Calculated properties

La3AlTe6 in Cmc21 | r²SCAN | average volume per atom: 36.5 Å^3/atom
tetragonal Sn₄Mn in I4/mmm | r²SCAN | average volume per atom: 25.5 Å^3/atom
rhombohedral PbCs₄Cl₆ in R-3c | r2SCAN+rVV10 | average volume per atom: 37.0 Å^3/atom
monoclinic Ru₃BaO₉ in P2₁/m | r²SCAN | average volume per atom: 12.8 Å^3/atom
tetragonal Sc₈Mg₄₈CuLi₇O₆₄ in I4/mmm | r²SCAN | average volume per atom: 9.4 Å^3/atom
orthorhombic PdCuO₂ in Pmmm | r²SCAN | average volume per atom: 11.7 Å^3/atom
triclinic Ag₄Ir₃WS₈O₃₂ in P-1 | r2SCANh | average volume per atom: 12.7 Å^3/atom
monoclinic Zr₃Ca₂O₈ in C2/m | SCAN | average volume per atom: 14.2 Å^3/atom
monoclinic SnZnAg₂Se₂S₂ in C2 | r2SCAN+rVV10 | average volume per atom: 24.1 Å^3/atom
orthorhombic MoMgTeO₆ in P2₁2₁2 | r2SCAN+rVV10 | average volume per atom: 12.9 Å^3/atom [expt.: volume 13.12 Å³/atom (296 K, diffraction)]
trigonal IrTe₂ in P-3m1 | r2SCAN+D4 | average volume per atom: 24.4 Å^3/atom [expt.: IrTe2 (C2): volume 23.77 Å³/atom (100 K, diffraction)]
Zr2CuGa3 in Cm | r2SCAN+rVV10 | average volume per atom: 16.6 Å^3/atom